First-principles data

When K2Li2PuSe4 [C2/m, #12] is calculated with r2SCAN+rVV10, the magnetic moment per atom is 0.00 μB/atom.
We ran HSE06 hybrid DFT on ErBiCl6 [C2, #5] (remark: 4f levels left out) and found that its theoretical electronic band gap Eg with SOC included is 3.90 eV and its theoretical minimum direct band gap with spin-orbit coupling is 3.97 eV.
We ran r2SCAN + spin-orbit coupling on LaMnSi [P4/nmm, #129] and found that its orbital contribution to the Mn magnetic moment with spins oriented along the c axis is -0.001 Bohr magnetons and its Mn orbital moment for magnetization along the a axis is 0.002 Bohr magnetons.
We ran r2SCAN meta-GGA on CaRuIrC2 [I-4m2] and found that its EFG tensor eigenvalue Vzz for Ir is 30.2 ×10²¹ V/m², its EFG asymmetry parameter η at the Ir site is 0.00, its size of the Ir NMR quadrupolar coupling CQ is 595 MHz and its highest Ir NQR frequency is 298 MHz.
When the O self-interstitial (O_i) in lithiowodginite (LiTa3O8) (in the growth that favours it most) is calculated with r2SCAN with HSE06 band edges, the formation energy (EF = Eg/2) is 2.75 eV.
When GaCrRuO6 [P42nm, #102] is calculated with r2SCAN + spin-orbit coupling, the anisotropy constant K is -1.33 MJ/m³ and the magneto-crystalline anisotropy energy E_MCA is -0.37 meV per magnetic atom.
We ran r2SCAN+rVV10 shifted to the HSE06 gap on Cu2AsBr5 [P1, #1] and found that its direct absorption coefficient at 589 nm is 13 per μm.
When tricopper nitride (Cu3N) [Pm-3m, #221] (on the r2SCAN structure) is calculated with G₀W₀@r2SCAN, plus r2SCAN's shift by spin-orbit coupling, the theoretical Eg^dir is 1.40 eV. When Cu3N (cubic anti-ReO3, Pm-3m) is measured, the smallest direct gap is 1.68 eV (film, 300 K, FTIR transmission and reflection).
We ran a dielectric-dependent hybrid + spin-orbit coupling on the junction between Bi0.5La0.5AlO3 and LaLu0.25Al0.75O3 on LaLu0.25Al0.75O3(001) and found that its Ev(La0.5Bi0.5AlO3) - Ev(LaAl0.75Lu0.25O3) is 0.117 eV.
We ran HSE06 hybrid DFT on a random alloy of ZnGe0.357Si0.643As2 [I-42d] and found that its theoretical band-gap bowing is 0.26 eV.
When SrSnS2 [Cm, #8] is calculated with r2SCAN + spin-orbit coupling (remark: The undoped crystal's own electrons and holes change the coefficient by 10 μV/K or more up to 10¹⁸ per cm³ at 900 K, and the second set's often at heavier doping and lower temperature too. Those values hang on the gap, and on giving electrons and holes the same relaxation time. r2SCAN usually makes a gap too narrow. HSE06 gives these bands a gap of 0.82 eV), the Seebeck coefficient α at 300 K without doping is 22 uV/K.
When MnSc3S6 [R3, #146] is calculated with HSE06 hybrid DFT, the theoretical band gap is 0.11 eV.